Computed values

When CuNb<sub>13</sub>O<sub>33</sub> (space group C2/m) is calculated with r²SCAN shifted to the HSE06 gap, the refractive index at long wavelengths is 2.18, the electronic permittivity is 4.76, the refractive index at 589 nm is 2.30, the birefringence at long wavelengths is 0.080, the birefringence at 589 nm is 0.148 and the onset of direct absorption at 1 per μm is 2.38 eV.
When VO<sub>2</sub> (vanadium(IV) oxide) (space group Cc) is calculated with r²SCAN+U shifted to the HSE06 gap, the refractive index at long wavelengths is 2.51, the electronic permittivity is 6.31, the refractive index at 589 nm is 3.06, the birefringence at long wavelengths is 0.350, the birefringence at 589 nm is 0.922 and the onset of direct absorption at 1 per μm is 2.12 eV. When VO2 (P21/c) is measured, the refractive index is 2.76 (at 3400 nm) and the electronic permittivity is 12 (295 K, infrared micro-transmission).